{"compound": "wolframite indium tantalate", "method": "r2SCAN meta-GGA", "ΔHf [eV/atom]": -2.63}
{"compound": "Ba2N2Zn", "space_group": "Ibam", "lab value": "Ba2N2Zn (I4/mmm): volume = 22.51 Å³/atom (diffraction)", "method": "r2SCAN+rVV10", "mean atomic volume [A^3/atom]": 18.8}
{"compound": "delafossite CuGaO2", "space_group": "R-3m", "lab value": "band gap = 2.55 eV (powder, optical absorption)", "method": "HSE06+D3", "theoretical energy band gap [eV]": 2.56}
{"compound": "AsNi3Si5", "space_group": "Imm2", "method": "r2SCAN meta-GGA", "ΔHf [eV/atom]": -0.24}
{"compound": "lithium aluminate", "space_group": "P-3m1", "lab value": "LiAlO2 (P41212): volume = 10.43 Å³/atom (345 K, diffraction)", "method": "r2SCAN meta-GGA", "mean atomic volume [A^3/atom]": 8.1}
{"compound": "gold monosulfide", "space_group": "C2/m", "method": "r2SCAN+rVV10", "E_exf [meV Å⁻²]": 25.6, "exfoliation energy without dispersion correction [meV Å⁻²]": 8.3}
{"compound": "Co4N12P6S(110)", "space_group": "I-43m", "method": "r2SCAN meta-GGA", "E_surf [J m⁻²]": 1.85}
{"compound": "Be2F8K2Pb", "space_group": "R-3m", "method": "r2SCAN meta-GGA", "ΔHf [eV/atom]": -3.21}
{"compound": "CeNNaTe", "space_group": "P4/nmm", "method": "HSE06 hybrid DFT", "theoretical energy band gap [eV]": 1.45}
{"compound": "Ga2SeTe", "space_group": "R3m", "method": "rev-vdW-DF2", "mass per unit volume [g/cm³]": 5.13, "decomposition energy ΔEd (compound minus competing phases) [meV/atom]": 29}
{"compound": "In3Rh2Ti3(10-10)", "space_group": "P-62m", "method": "r2SCAN+rVV10", "work function [eV]": 4.34}
{"compound": "bismuth in silicon (001) strained by −1% and exposed to bromine at Δμ = −0.45 eV", "method": "r2SCAN meta-GGA", "γ [J m⁻²]": 0.796, "chemical potential Δμ at clearing [eV]": -1.06, "distance to the nearest boundary in the phase diagram [eV]": 0.59, "segregation energy (E_segr) [eV]": -2.38}